Calculated properties

[DFT-PBE] NbV4Cu4P4 [I4/m]: formation energy = -0.47 eV/atom
[SCAN] SrIn2As2 [P6_3/mmc], uniaxial strain ∥ [11-20]: -3.6% (remark: doubtful: the gap is so narrow that the bands may be crossed or inverted): calculated band gap = 0.11 eV
[DFT-PBEsol] MgZnTe2 [R3m]: volume = 30.5 Å³/atom
[DFT (LDA)] In2Al2S3Se [Pm], biaxial ε∥ = +1.5%, (010) plane: electron effective mass = 0.34 m_e
[DFT-PBEsol] β-silicon nitride, +3.6% uniaxial deformation along [11-20], cell otherwise fixed: mean distance to the nearest neighbour = 1.754 Å, shortest distance from N to its first shell of neighbours = 1.748 Å, longest distance from N to its first shell of neighbours = 1.772 Å
[PET-OMAD-S+D3(BJ) (machine-learned potential)] InGaSSe [P-6m2]: formation energy = -0.55 eV/atom
[DFT-r2SCAN] FePd2Ni3 [P4mm]: magnetic moment = 0.98 μB/atom
[DFT-PBEsol] LiMgAuSn [F-43m], constrained to the LiMgPdSn lattice: mean distance to the nearest neighbour = 2.783 Å, mean distance from the Au site to its 8 nearest neighbours = 2.783 Å
[DFT-r2SCAN] In2Al2S5O [C2], uniaxial strain ∥ [100]: +2%: electron effective mass = 0.18 m_e
[DFT-PBEsol] RuPtRh2Al8 [C2/m] (remark: doubtful: it includes the strain energy of another functional's geometry): formation energy = -0.61 eV/atom
[DFT-r2SCAN] CrGa2O4 [Fd-3m] (remark: not the ground state): largest spin moment on one atom = 3.648 μB
[PW91] Y3C2I [P-3m1]: electron effective mass = 0.34 m_e
[PET-MAD-S 1.6 (machine-learned potential)] Ag2I3 [R-3c]: formation energy = -0.36 eV/atom
[PET-MAD-S 1.6 (machine-learned potential)] Li2YTe2F [Cmmm] (remark: without LO-TO splitting): highest zone-center phonon = 410 cm-1
[SevenNet-0 (machine-learned potential)] InScGaAlS6 [R3]: elastic constant C44 = 23.45 GPa, Poisson's ratio (Hill average) = 0.352, longitudinal speed of sound in a polycrystal = 5.464 km/s, transverse speed of sound in a polycrystal = 2.609 km/s, elastic Debye temperature = 322.0 K
[DFT-PBEsol] MnPtNi6 [Pmm2]: formation energy = -0.05 eV/atom
[PET-OMat-S (machine-learned potential)] Co2Pt2SiGe [P-6m2]: lowest optical phonon at the zone centre (negative if imaginary) = 41.40 cm⁻¹
[DFT-PBEsol] cubic BTO [Pm-3m], uniaxial strain ∥ [110]: +1%: volume = 12.7 Å³/atom [lab value: unstrained BaTiO3 (Pm-3m): volume = 13.61 Å³/atom (diffraction)]
[DFT-r2SCAN] SrTlV2F11 [I4/m]: magnetic moment = 0.00 μB/atom
[MACE-MPA-0 (machine-learned potential)] cubic potassium niobate, biaxial ε∥ = -1%, (001) plane: volume = 13.1 Å³/atom [lab value: unstrained KNbO3 (P4mm): volume = 12.98 Å³/atom (diffraction)]
[rigid-ion Morse (force field)] rutile GeO2 [P42/mnm], +0.75% uniaxial strain along [110]: volume = 9.4 Å³/atom [lab value: unstrained GeO2 (P42/mnm): volume = 9.26 Å³/atom (diffraction)]
[DFT-r2SCAN] Na4Ti3NiO8 [R-3m]: magnetic moment = 0.25 μB/atom
[DFT-r2SCAN] Pb2HfTiO6 [P4mm] (remark: doubtful: it includes the strain energy of another functional's geometry): formation energy = -2.74 eV/atom
[PET-OMat-S (machine-learned potential)] InGaTe2 [I222], +1% uniaxial strain along [100]: energy relative to the unstrained cell = 0.427 meV/atom, uniaxial stress, positive in tension = 0.429 GPa
[HSE06@PBE] 2H-tungsten diselenide: calculated band gap = 1.26 eV [lab value: band gap = 1.2 eV (layer-type)]
[DFT (LDA)] Sn2GeSi [P-4m2]: lowest optical phonon at the zone centre (negative if imaginary) = 62.04 cm⁻¹
[DFT-PBEsol] Ti2Si3C5 [P3m1], under 5 GPa: change in volume = -2.391 %
[DFT-r2SCAN] SrAl2ZrO6 [R32]: electron effective mass = 1.42 m_e
[DFT (LDA)] TiCoCu2 [P4mm], (001) plane strained biaxially by +1.5%, remaining dimensions unchanged (remark: doubtful: it includes the strain energy of another functional's geometry): energy relative to the unstrained cell = 19.73 meV/atom
[DFT-PBEsol] α-aluminium fluoride [R-3c] (remark: without LO-TO splitting): highest zone-center phonon = 694 cm-1
[Stillinger-Weber (force field)] wurtzite ZnS [P63mc], +0.75% uniaxial strain along [0001]: volume = 19.8 Å³/atom [lab value: unstrained ZnS (P63mc): volume = 19.81 Å³/atom (diffraction)]
[rev-vdW-DF2] PtMoS4 [P-6m2]: volume = 18.6 Å³/atom